According to r²SCAN, from the elastic constants, Zn2GaTaN4 in I-42m has a longitudinal sound speed of a polycrystal of 6.04 km/s, a shear sound speed of a polycrystal of 3.13 km/s and a Debye temperature from the elastic constants of 450 K.
At the r²SCAN+rVV10, from the elastic constants level, GeIr<sub>2</sub>Se<sub>2</sub>S in P2<sub>1</sub>, #4 shows a longitudinal sound speed of a polycrystal of 5.49 km/s, a shear sound speed of a polycrystal of 3.20 km/s and a Debye temperature from the elastic constants of 408 K.
At the r²SCAN, from the elastic constants level, cubic Y<sub>2</sub>O<sub>3</sub> shows a longitudinal sound speed of a polycrystal of 6.87 km/s, a shear sound speed of a polycrystal of 3.63 km/s and a Debye temperature from the elastic constants of 490 K. Experiment gives it a longitudinal speed of sound of 6.88 km/s (at room temperature, by a pulse-echo method, on a polycrystal), a transverse speed of sound of 3.67 km/s (polycrystal, 99.99% dense, ultrasonic pulse-echo) and a Debye temperature of 460 K (approximate).
According to r²SCAN+rVV10, from the elastic constants, NiAsP<sub>7</sub> in C2/m, #12 has a longitudinal sound speed of a polycrystal of 5.76 km/s, a shear sound speed of a polycrystal of 3.54 km/s and a Debye temperature from the elastic constants of 434 K.
According to r²SCAN, from the elastic constants, BePdF4 in I-4 has a longitudinal sound speed of a polycrystal of 3.92 km/s, a shear sound speed of a polycrystal of 2.37 km/s and a Debye temperature from the elastic constants of 313 K.
At the r²SCAN, from the elastic constants level, TiSnO<sub>4</sub> in Cmm2, #35 shows a longitudinal sound speed of a polycrystal of 7.62 km/s, a shear sound speed of a polycrystal of 4.24 km/s and a Debye temperature from the elastic constants of 613 K.
At the r²SCAN+rVV10, from the elastic constants level, Li<sub>2</sub>HgPb in Fm-3m, #225 shows a longitudinal sound speed of a polycrystal of 2.62 km/s, a shear sound speed of a polycrystal of 1.35 km/s and a Debye temperature from the elastic constants of 160 K.
At the r²SCAN, from the elastic constants level, hexagonal La<sub>2</sub>O<sub>2</sub>S shows a longitudinal sound speed of a polycrystal of 5.53 km/s, a shear sound speed of a polycrystal of 3.04 km/s and a Debye temperature from the elastic constants of 371 K.
At the r²SCAN, from the elastic constants level, CsBrF in I4/mmm shows a longitudinal sound speed of a polycrystal of 2.72 km/s, a shear sound speed of a polycrystal of 1.38 km/s and a Debye temperature from the elastic constants of 142 K.
At the r²SCAN, from the elastic constants level, Ba3SrB8S16 in P422 shows a longitudinal sound speed of a polycrystal of 5.01 km/s, a shear sound speed of a polycrystal of 2.80 km/s and a Debye temperature from the elastic constants of 324 K.
According to r²SCAN, from the elastic constants, Y<sub>2</sub>ZnN<sub>2</sub>S in R-3m, #166 has a longitudinal sound speed of a polycrystal of 5.97 km/s, a shear sound speed of a polycrystal of 3.00 km/s and a Debye temperature from the elastic constants of 373 K.
At the r²SCAN, from the elastic constants level, CsNaZrF<sub>6</sub> in F-43m, #216 shows a longitudinal sound speed of a polycrystal of 3.72 km/s, a shear sound speed of a polycrystal of 2.01 km/s and a Debye temperature from the elastic constants of 251 K.